Calculated properties

Compound  Space group  Functional  Calculated bandgap energy [eV]  measured
orthorhombic PbGe4O10  Pnnm, no. 58  HSE06  2.40  -
Ga17Sn6SbO40  P1  r2SCANh  3.83  -
triclinic K2Zn21Se22  P1, no. 1  HSE06  2.04  -
orthorhombic YAlHf2O7  Cmcm, no. 63  r2SCAN  4.27  -
Mg4Rh7P6  Im-3m  r2SCAN  0.00  -
tetragonal LiAl3As2Se2  P-4m2, no. 115  G0W0 with spin-orbit coupling  3.14  -
Mg11Mo12O48  P-1  r2SCAN+U  1.41  -
triclinic Ag23InBAs7S32  P1, no. 1  r2SCANh  1.25  -
tetragonal Li31GdPO8Cl15  P4mm, no. 99  HSE06  2.94  -
SrY4Si3O13  P-6  HSE06  6.18  -
monoclinic In3SbSe3  Pm, no. 6  r2SCAN+rVV10  0.61  -
Cs3Y4Cu6O4I13  Pmma  PBEsol  1.88  -
C40 NbSi2  -  r2SCAN  0.00  band gap 0 eV (a metal, no gap)
trigonal Ca20PbHgSn6As6Se18  P31m, no. 157  HSE06  1.20  -
monoclinic Ba23YBiTh7S56  Cm, no. 8  HSE06  2.49  -
cubic NaCaP  F-43m, no. 216  GW (G0W0 from r2SCAN)  3.10  -